Q: What does LDA give for Be4Se3O (space group P-43m) (+1% uniaxial strain along [110])?
A: The cell volume per atom is 13.6 Å³ per atom.

Task: estimate the HSE06 result for cubic Pb2ScNbO6 (space group Fm-3m).
Answer: cell volume per atom 13.4 Å³ per atom

Q: What does PBEsol give for Pt4AlGe3 (space group Pm, no. 6)?
A: The cell volume per atom is 15.9 Å³ per atom.

Q: What does PBEsol give for CoCu5 (space group P4/mmm, no. 123) (+0.75% uniaxial strain parallel to [001])?
A: The cell volume per atom is 11.2 Å³ per atom.

Q: What does mBEEF give for LuInGa2N4 (space group P3m1)?
A: The cell volume per atom is 13.7 Å³ per atom.

Q: What does HSE06 give for MgY2GeO6 (space group R-3, no. 148)?
A: The cell volume per atom is 10.9 Å³ per atom.

Q: What does LDA give for Hg2STe (space group I-42d, no. 122)?
A: The cell volume per atom is 27.8 Å³ per atom.

Q: What does PET-OMat-S+D3(BJ) (machine-learned potential) give for GaAl3As4 (space group P-43m, no. 215) (-1.5% equibiaxial strain in (001))?
A: The cell volume per atom is 22.5 Å³ per atom.

Task: estimate the MS0 result for BaAl2O4 (space group C2, no. 5).
Answer: cell volume per atom 15.0 Å³ per atom
As measured, BaAl2O4 (P6322) has a volume of 14.82 Å³/atom (diffraction).

Task: estimate the HISS result for V2NbMoSi4 (space group Pmm2).
Answer: cell volume per atom 13.8 Å³ per atom

Q: What does OFR2 give for SrFe2O6 (space group P-31m) (remark: not the ground state)?
A: The cell volume per atom is 12.3 Å³ per atom.

Q: What does PET-MAD-S 1.6 (machine-learned potential) give for FrBiBr6 (space group R-3, no. 148) (+0.75% equibiaxial strain in (11-20))?
A: The cell volume per atom is 35.9 Å³ per atom.